DFT results

Q: What does MEAM (force field) give for Ni7V (space group Fm-3m, #225) ((001) biaxial strain, ε∥ = +3%, ε⊥ = 0)?
A: The E(ε) − E(0) is 24.49 meV atom⁻¹ and the average of the two in-plane principal stresses (tension taken as positive) is 10.66 GPa.

Task: estimate the DFT (PBEsol) result for CoPt6Fe5 (space group Cmmm) (at 2.5 GPa).
Answer: atomic volume 13.2 Å^3/atom

Task: estimate the PBEsol+D3(BJ) result for C18H14O2S2 (space group P-1) (at 4 GPa).
Answer: computed Eg (direct) 0.939 eV

Task: estimate the r2SCAN meta-GGA result for Al5Ga2Sb7 (space group R3m, #160) ((0001) biaxial strain, ε = +1%).
Answer: computed Eg (direct) 0.736 eV

Task: estimate the DFT (PBEsol) result for A15 IrNb3 ((111) biaxial strain, ε = +1.2%).
Answer: atomic volume 16.8 Å^3/atom
When unstrained IrNb3 (Pm-3n) is measured, the volume is 16.92 Å³/atom (diffraction).

Q: What does r2SCAN meta-GGA give for Al4C4FeMnMo6 (space group Cm, #8) (+1.6% [010] uniaxial strain)?
A: The atomic volume is 12.8 Å^3/atom.

Task: estimate the PBEsol+D3(BJ) result for CdPbSeTe (space group P4/nmm, #129) (at 4 GPa).
Answer: refractive index n (λ = 193 nm) 1.243 and extinction coefficient κ (λ = 193 nm) 1.738

Task: estimate the HSE06 hybrid DFT result for MoCu2 (space group I4/mmm).
Answer: atomic volume 13.0 Å^3/atom

Q: What does PET-OMAD-S (machine-learned potential) give for Cd2SSe (space group P3m1) (+3.38% shear strain between [11-20] and [1-100])?
A: The E(ε) − E(0) is 1.398 meV atom⁻¹ and the shear component of the stress tensor is 0.502 GPa.

Q: What does DFT (PBEsol) give for Ag2BeGeSe4 (space group Aem2, #39)?
A: The energy difference ΔE with respect to the I-4 ordered configuration is 68.66 meV atom⁻¹.

Task: estimate the DFT (PBEsol) result for ZrTi2Si2 (space group P4/mbm) (-2% uniaxial strain along [001]).
Answer: atomic volume 15.7 Å^3/atom

Task: estimate the DFT (PBEsol) result for Fe2PdNi5 (space group Pbam) (-0.5% biaxial strain in the (001) plane).
Answer: computed energy band gap 0.00 eV

Q: What does DFT (PBEsol) give for WIr3Co2 (space group C2/m) (-1.5% uniaxial strain along [001])?
A: The distance from iridium to the furthest atom in its first coordination sphere is 2.740 Å and the average lateral strain is 0.540 %.

Task: estimate the AM05 result for Mo3W5 (space group Im-3m, #229) (with the lattice vectors of Nb3W5).
Answer: average DOS within approximately ±0.2 eV of the Fermi level 0.546 states/eV per atom

Q: What does ωB97X give for CuAgB2Se4 (space group I-4) (+0.5% biaxial strain in the (001) plane)?
A: The computed Eg (direct) is 7.014 eV.

Q: What does MACE-MPA-0 (machine-learned potential) give for Ta8V (space group I4/mmm, #139)?
A: The bulk modulus B0 is 196 GPa.

Q: What does HSE06 hybrid DFT give for Ag4La3Pd4 (space group Immm, #71) (with the lattice vectors of La3Pd4Zn4)?
A: The average DOS within approximately ±0.4 eV of the Fermi level is 0.398 states/eV per atom.

Q: What does optB88-vdW give for CrPt3Se8 (space group C2/m) (remark: doubtful: it includes the strain energy of another functional's geometry)?
A: The ΔEf is -0.34 eV atom⁻¹.

Task: estimate the AM05 result for Au4In (space group I4/m, #87).
Answer: average DOS within approximately ±0.2 eV of the Fermi level 0.297 states/eV per atom

Task: estimate the DFT (PBEsol) result for Sn2Cr3Se8 (space group C2/m).
Answer: magnetization M 0.61 μ_B/atom

Q: What does rVV10 give for C6H3Cl2NO2 (space group P2_1/m, #11)?
A: The atomic volume is 12.4 Å^3/atom.
Measurements on C6H3Cl2NO2 (P21/m) find a volume of 13.26 Å³/atom (293 K, diffraction).

Q: What does PBEsol+DMFT give for Nb4W5 (space group I4/mmm) (+3.6% uniaxial strain along [110], other dimensions held)?
A: The largest screened d-shell local moment in the paramagnetic phase is 0.032 μB, the largest unscreened (instantaneous) d-shell local moment is 1.718 μB and the quasiparticle mass renormalization is 1.046.

Q: What does AM05 give for FeGa2MnNi4 (space group P4/mmm, #123) (+2% [001] uniaxial strain)?
A: The spin polarisation of the electronic states near the Fermi level is -52.74 % and the maximum spin magnetic moment on a single atom is 3.279 μB.

Q: What does SCAN give for NaCu2VTe4 (space group P-42m)?
A: The electron band mass is 1.90 mₑ.

Task: estimate the DFT-LDA result for Ni3Ta2 (space group P4/nmm, #129).
Answer: atomic volume 12.8 Å^3/atom

Task: estimate the SevenNet-0 (machine-learned potential) result for Co4Ni3Ru (space group Pmm2, #25).
Answer: lowest zone-center optical phonon frequency (negative if imaginary) 59.37 cm⁻¹

Q: What does r2SCAN meta-GGA give for Al3InSTe5 (space group Cm, #8) (at 4.5 GPa)?
A: The directional harmonic mean hole mass ⟨1/mh*⟩⁻¹ is 0.762 mₑ.

Task: estimate the rVV10 result for C10H4Cl4N2O2 (space group C2/c, #15) (at 3 GPa).
Answer: atomic volume 11.5 Å^3/atom
As measured, C10H4Cl4N2O2 (C2/c) at ambient pressure has a volume of 13.57 Å³/atom (173 K, diffraction).

Q: What does OFR2 give for Ca2InIr2 (space group Immm, #71) (remark: doubtful: it includes the strain energy of another functional's geometry)?
A: The ΔEf is -0.50 eV atom⁻¹.

Q: What does HISS give for CrN4Ta4W3 (space group I4mm, #107) ((001) biaxial strain, ε∥ = +3%, ε⊥ = 0)?
A: The computed energy band gap is 0.00 eV.

Q: What does DFT (PBEsol) give for LuFeC2 (space group P4/nmm)?
A: The average DOS within approximately ±0.2 eV of the Fermi level is 0.482 states/eV per atom, the spin polarisation of the electronic states near the Fermi level is -41.27 %, the maximum spin magnetic moment on a single atom is 0.848 μB, the MAE per atom (> 0 for easy axis) is -0.013 meV atom⁻¹, the magnetocrystalline anisotropy energy density (positive for an easy axis) is -0.195 MJ/m³ and the orbital contribution to the magnetic moment of the most magnetic element is 0.020 μB.

Task: estimate the PET-MAD-S 1.6 (machine-learned potential) result for Cu3GaPd4 (space group I4/mmm, #139).
Answer: ΔEf -0.33 eV atom⁻¹